AM05 gives cubic FeNi2 in No. 227 a net magnetic moment of 1.35 μB/atom. Experimentally, FeNi2 (alloy, Fm-3m) has a saturation moment per atom of 1.444 μB (2 K, SQUID).